[DFT-HSE06] CeSF (P4/nmm): bandgap calculated with the HSE06 hybrid functional = 2.02 eV [experiment: optical gap = 2.08 eV (at an unstated temperature, by optical spectroscopy)]
[HSE06+D3] TaOBr2 (C2/m): computed minimum direct band gap = 1.99 eV, crystallographic density Dx = 6.78 g/cc, decomposition energy (negative if stable) = -21 meV/atom
[our DFT code (PBEsol)] Ru: the Ru(0001) surface with 1 C and 3 O added, structure ea6789: E − E_initial = -0.52 eV
[DFT-r2SCAN] L12 La3In (Pm-3m) (remark: the magnetic order is undecided): maximum atomic magnetic moment μ_max = 0.21 Bohr magnetons, μ_0M_s = 0.08 T, absolute spin polarisation at the Fermi level = 16 %, energy gain of the FM state over the most stable alternative spin configuration = 2 meV per magnetic atom
[our DFT code (r2SCAN)] Zn on H on 1-plane Si on GaP(110): electron SBH = 1.07 eV
[DFT-r2SCAN] NaSb2F7 (C2): V/N = 16.2 Å³/atom
[r2SCAN+rVV10] KRhS2 (R-3m): heat of formation = -0.96 eV per atom
[DFT-HSE06] PbCuI3 (R3m): computed minimum direct band gap = 2.10 eV
[r2SCAN+rVV10] Sr2PBr (R-3m): total magnetic moment per atom = 0.00 Bohr magnetons per atom
[DFT-r2SCAN] PON (I212121): crystallographic density Dx = 2.72 g/cc, decomposition energy (negative if stable) = -56 meV/atom, cohesive energy = 4.96 eV per atom
[r2SCAN+rVV10] Ra2CuO2I (R-3m): total magnetic moment per atom = 0.00 Bohr magnetons per atom
[a learned potential, on slabs that it relaxed and DFT didn't] Mg2Zr3 (P-3m1), face: (0 0 1): ⟨γ⟩_Wulff (MLIP-relaxed slabs, not DFT-relaxed) = 1.26 J/m2, relative area of the predominant {hkl} family on the equilibrium crystal shape (ECS), from MLIP-optimized slabs without DFT reoptimization = 33 %, flatness of the Wulff construction from slabs optimized with a machine-learned interatomic potential and not with DFT = 1.45, elongation of the equilibrium crystal shape from slabs relaxed with a machine-learned potential rather than DFT = 1, Wulff particle sphericity Ψ (surface slabs relaxed by a machine-learning force field, not DFT) = 0.92, A({001})/A_total in the Wulff construction (slabs relaxed by MLIP only, not DFT) = 33 %
[DFT-r2SCAN] Th2N2SeBr (Cmce): V/N = 21.0 Å³/atom
[r2SCAN+rVV10] CrB-type ThCo(010) slab, nonmagnetic calculation: surface energy = 1.21 J/m2
[DFT-r2SCAN] T2-MgAl2C2: V/N = 11.4 Å³/atom [experiment: volume = 11.49 Å³/atom (298 K, diffraction)]
[DFT (LDA)] MgPd2Ga2Sn (R3m): V/N = 18.3 Å³/atom
[DFT-r2SCAN] Nb5Ga4(10-11) slab (P63/mcm): surface energy = 2.20 J/m2
[DFT-r2SCAN] KNa5O3 (P4/nmm): total magnetic moment per atom = 0.00 Bohr magnetons per atom
[VASP (LDA)] recoiling tin atom in +1.5%-strained GaN: minimum electron energy for atomic displacement = 869 keV, Frenkel pair energy = 12.8 eV, activation energy for return = 0.129 eV, relaxation volume per defect pair = 19.2 Å^3
[r2SCAN+rVV10] CsLuO2 (P21/m): V/N = 19.6 Å³/atom
[PBEsol with the dimer method] recoiling aluminum atom in +1.7%-strained GaP: activation energy for return = 0.498 eV
[DFT-HSE06] Sr2CaTeO6 (I4/m): computed band gap Eg = 5.42 eV [experiment: Sr2CaTeO6 (monoclinic double perovskite, P21/c): band gap = 3.75 eV (ceramic, UV-vis diffuse reflectance)]
[DFT-r2SCAN] LiTm2AsS2 (P-3m1): V/N = 21.0 Å³/atom
[our DFT code (PBE)] TiC on 1.8 nm HfO2 and 0.7 nm SiO2, oxygen plane with 2 N, contact plane with 4 Hf: Vth = -0.0647 V, channel charge density = 12.2 10¹²/cm², effective work function = 4.14 eV, W_sep = 6.53 J/m2